First-principles data

Within PET-OMat-S (machine-learned potential), TaRu2Al2Ge in I4/mmm is found to have a shear modulus (Hill average) of 84.80 GPa, a Young's modulus (Hill average) of 220.6 GPa, an elastic constant C11 of 294.4 GPa, an elastic constant C12 of 148.3 GPa, an elastic constant C13 of 125.3 GPa and an elastic constant C33 of 279.1 GPa.
Within DFT-r2SCAN, HfPd₈ in No. 139 (uniaxial strain ∥ [001]: +3%, transverse dimensions constant) is found to have a calculated band gap of 0.0 eV.
Within vdW-DF3-opt2, CN₄Nb₅ in No. 166 is found to have an energy of formation of -1.1 eV per atom.
Within DFT-r2SCAN, FeGe₂Lu in No. 63 ((001) plane strained biaxially by -1.5%) is found to have a lattice constant a of 3.990 Å, a lattice constant b of 16.55 Å, a lattice constant c of 4.125 Å, a density of 9.172 g/cm³, a mean distance to the nearest neighbour of 2.449 Å and a shortest distance from Lu to its first shell of neighbours of 3.015 Å.
Within DFT-r2SCAN, FeHf₂N in No. 194 (in the unit cell of Hf₂GaN) is found to have a density of states within about 0.2 eV of the Fermi level of 0.540 states/eV per atom, a spin polarisation near the Fermi level of 4.75 % and a largest spin moment on one atom of 2.349 μB.
Within r2SCAN+D3(BJ), GaIn₂STe₂ in No. 99 (under 1 GPa) is found to have a lattice constant a of 3.663 Å, a lattice constant c of 12.33 Å, a density of 5.886 g/cm³, a mean distance to the nearest neighbour of 2.824 Å, a shortest distance from Te to its first shell of neighbours of 2.814 Å and a longest distance from Te to its first shell of neighbours of 3.051 Å.
Within N12, MgIr2O6 in P42/mnm is found to have an energy of formation of -1.2 eV per atom.
AsInSeZn in No. 160 ((0001) plane strained biaxially by +1.5%) was studied in DFT-r2SCAN, where its calculated band gap equals 0.6 eV.
Within DFT (LDA), GaNi₂Ru in No. 123 is found to have an energy of formation of -0.1 eV per atom.
Within HISS, FePdSe₄ in No. 148 (remark: doubtful: it includes the strain energy of another functional's geometry) is found to have an energy relative to the P21/c order of -22.46 meV/atom.
Fe₃Ni₂ in No. 123 was studied in DFT (LDA), where its net moment equals 1.7 μB per atom. In the lab, Fe0.6Ni0.4 (alloy, Fm-3m) shows a saturation moment per atom of 1.82 μB.
Within DFT-PBEsol, RbBrF in I4/mmm is found to have a bulk modulus of 22 GPa.
Within DFT-PBEsol, Co₅Fe₃ in No. 47 is found to have an energy of formation of 0.0 eV per atom.
Within r2SCAN+D3(BJ), H4NI in P4/nmm is found to have an elastic constant C33 of 26.13 GPa, an elastic constant C44 of 7.37 GPa and a Poisson's ratio (Hill average) of 0.244.
CaO₁₂Zn₇ in No. 204 was studied in PET-OMat-S (machine-learned potential), where its volume equals 11 Å³ per atom.
Within r2SCAN+D3(BJ), C3H7PO2 in P-1 (at 4 GPa) is found to have a hole mass (harmonic mean over directions) of 1.681 m_e.
Within DFT-r2SCAN, As₃Ga₅N₅Sb₃ in No. 6 is found to have a volume of 18 Å³ per atom.
Ge₂Hf₂Zr in No. 127 was studied in DFT-PBEsol, where its energy of formation equals -0.8 eV per atom.
Within LAK, InMnRh₂ in No. 123 ((001) plane strained biaxially by +1%) is found to have a calculated band gap of 0.0 eV.
caesium metaarsenite (CsAsO₂) in No. 152 was studied in DFT-HSE06, where its mean electron mass equals 0.71 electron masses.
Within SCAN+rVV10, simple cubic elemental phosphorus is found to have a volume of 14 Å³ per atom. When P (Cmce) is measured, the volume is 19.03 Å³/atom (293 K, diffraction).
B2 MnPd in Pm-3m (+1.2% biaxial strain in the (001) plane) was studied in DFT-r2SCAN (remark: not the ground state), where its net moment equals 2.3 μB per atom.
Within DFT-r2SCAN, Pd₃Y₂Zn in No. 123 ((001) plane strained biaxially by -1%) is found to have a volume of 19 Å³ per atom.
AlCo₂Nb in No. 123 was studied in PET-OMat-S (machine-learned potential), where its bulk modulus equals 185 GPa.
Within r2SCAN+D3(BJ), AsCl3 in R-3 (at 2 GPa) is found to have a volume of 25 Å³ per atom.
Cu₃Li in No. 221 was studied in optB86b-vdW, where its Poisson's ratio (Hill average) equals 0.326, its longitudinal speed of sound in a polycrystal equals 4.660 km/s, its transverse speed of sound in a polycrystal equals 2.368 km/s and its elastic Debye temperature equals 347.2 K.
AlMoNb₂ in No. 225 was studied in DFT-r2SCAN, where its density of states within about 0.2 eV of the Fermi level equals 1.028 states/eV per atom, its mean Fermi velocity equals 3.152 10⁵ m/s, its elastic constant C11 equals 175.6 GPa, its elastic constant C12 equals 191.9 GPa and its elastic constant C44 equals 74.98 GPa.
AlGa₄In₃P₆Sb₂ in No. 6 was studied in DFT-r2SCAN, where its energy of formation equals -0.4 eV per atom.
Within DFT-r2SCAN, Ba8Cu3Au3Zn2 in Fmm2 (Fmm2 order with 100% unlike pairs) is found to have a density of states within about 0.4 eV of the Fermi level of 0.750 states/eV per atom.
Within DFT-PBEsol, GeNb₂Si₂TaTi₃ in No. 46 is found to have a density of states within about 0.4 eV of the Fermi level of 0.776 states/eV per atom and an energy relative to the Amm2 order of -0.231 meV/atom.
Within r2SCANh, ordered Ga₀.₅Al₀.₅Sb in No. 115 (P-4m2 ordering, 67% unlike pairs) is found to have a calculated band gap of 1.1 eV.
HfP₂Sb₂Zr₃ in No. 156 ((10-10) plane strained biaxially by -1%) was studied in HSE12s+SOC, where its calculated band gap equals 0.0 eV.